Computed values

formula, space group, system, theory, remark, result, lab value
TaTiSi2, #25, -, DFT (r2SCAN), doubtful: it includes the strain energy of another functional's geometry, formation energy -0.37 eV/atom, -
wurtzite zinc telluride, -, "-3% [0001] uniaxial strain, lateral dimensions fixed", PET-OMat-S+D3(BJ) (machine-learned potential), -, lowest optical phonon at the zone centre (negative if imaginary) 21.51 cm⁻¹, -
Sn2Cu5Pd, #25, -, PET-OMat-S (machine-learned potential), -, volume 14.8 Å³/atom, -
W4PI, P4mm, -, rev-vdW-DF2, -, density 13.60 g/cm³; lattice constant a 3.213 Å; mean distance from the W site to its first shell of neighbours 2.826 Å, -
ZrNbCN, #123, at 4 GPa, WC, -, calculated band gap 0.00 eV, -
zinc-blende GaP, F-43m, -, WC, -, volume 20.6 Å³/atom, volume = 20.24 Å³/atom (diffraction)
MoNbN2, #164, +2% isotropic strain within the (10-10) plane, PET-MAD-S 1.6 (machine-learned potential), -, "energy relative to the unstrained cell 15.24 meV/atom; mean in-plane stress, positive in tension 11.86 GPa", -
Ru4HfSrSi4, #12, -, PET-MAD-S 1.6 (machine-learned potential), -, volume 16.3 Å³/atom, -